Calculated properties

ordered Al0.5Ga1.5O3 (R3) / GW (G0W0 from PBE) / theoretical energy band gap: 4.9 eV [experimental value: Al0.5Ga1.5O3 (alloy, monoclinic beta, C2/m): band gap = 5.15 eV (film, XPS energy loss onset)]
ThCr2Si2-type BaRh2As2, (101) facet, 11.5 Å film / DFT (PBE) / work function: 4.0 eV
ordered GeTe0.5Se0.5, ultrathin sheet / revPBE (remark: doubtful: it includes the strain energy of another functional's geometry) / heat of formation: -0.1 eV per atom
LaMn2Si2 (I4/mmm), (101) facet, 11.3 Å film / DFT (PBE) / work function: 4.6 eV
Au3Cu (Pm-3m) / EAM (force field) / atomic volume: 15 Å^3/atom [experimental value: volume = 17.07 Å³/atom (diffraction)]
La2Ni2Pd2Zn3Ge3 (P-3m1) / DFT (PBE) / DOS near E_F (about ±0.4 eV): 0.492 states/eV per atom
SiO2 (silicon(IV) oxide) (P1), neutral O vacancy defect (site 6 of 8), 24-atom cell, Si-rich / AM05 (remark: doubtful: it includes the strain energy of another functional's geometry) / formation energy: 1.0 eV
Zr3WO8 (P1) / PET-OMat-S (machine-learned potential) / Debye temperature from elastic constants: 527.2 K
fluorite-type titanium(II) hydride, Mn-on-Ti substitution, 1 in 8 / TPSS (remark: doubtful: it includes the strain energy of another functional's geometry) / substitution energy E_sub: 1.8 eV
InCu3O2 (R-3m) / DFT (PBEsol) / elastic tensor component C33: 87.89 GPa / elastic tensor component C44: 4.44 GPa
Pt4S2SbSe5 (Pm), middle pair / vdW-DF (remark: doubtful: it includes the strain energy of another functional's geometry) / pair interaction energy E_int (negative values indicate attraction): 0.016 eV
ordered SnS1.5Se0.5 (R-3m) / PET-OMAD-S (machine-learned potential) / heat of formation: -0.4 eV per atom
YScN2 (P4/mmm), (110) surface, 7.0 Å film / PW91 / electron affinity χ: 3.0 eV
Li4NiPdAs4 (C2/m), (100) surface, 18.9 Å film / DFT (PBEsol) / specific surface energy: 0.3 J m⁻²
chalcopyrite CuAlS2 (I-42d) / DFT (PBE) / atomic volume: 19 Å^3/atom [experimental value: volume = 18.38 Å³/atom (diffraction)]
HfTa2NbC4 (Cmmm) / MACE-MPA-0 (machine-learned potential) / shear modulus (VRH average): 215.1 GPa / Hill-averaged Young's modulus: 533.7 GPa / Poisson's ratio (Hill): 0.241